## In<sub>2</sub>GaP<sub>3</sub> in Imm2
DFT-LDA results
min. optical phonon freq. at Γ (imag. as negative): 67.16 cm^-1

## Cs<sub>2</sub>PtC<sub>2</sub> in P-3m1
GLLB-SC results
computed E<sub>g</sub> (direct): 2.733 eV

## Zr7P4O8 in P-1
r2SCAN meta-GGA results
computed energy band gap: 0.84 eV

## one-dimensional long-period superstructure PdCu<sub>3</sub> in P4/mmm, at p = 3 GPa
PET-OMat-S (machine-learned potential) results
mean atomic volume: 12.5 Å^3/atom
observed: PdCu3 (P4mm) at ambient pressure: volume = 12.61 Å³/atom (diffraction)

## PbZnS2 in P-4m2
SCAN results
remark: doubtful: it includes the strain energy of another functional's geometry
formation energy: -0.55 eV per atom

## InAlO<sub>3</sub> in R32
MACE-MPA-0+D3(BJ) (machine-learned potential) results
C<sub>44</sub>: 84.20 GPa
Poisson's ratio (Voigt–Reuss–Hill average): 0.300
isotropic aggregate V<sub>P</sub>: 7.283 km/s
transverse acoustic velocity v<sub>T</sub> in polycrystalline form: 3.892 km/s
Debye temperature derived from elastic moduli: 588.3 K

## Pb2HgS3 in Immm
PET-OMat-S (machine-learned potential) results
remark: without LO-TO splitting
highest-frequency Γ mode without LO–TO splitting: 214 cm^-1

## CoPt<sub>3</sub>Ni<sub>2</sub>Cu<sub>6</sub> in Pmm2, (100)-plane biaxial strain: -1.2%
GGA-PBEsol results
net spin moment: 0.15 μB per atom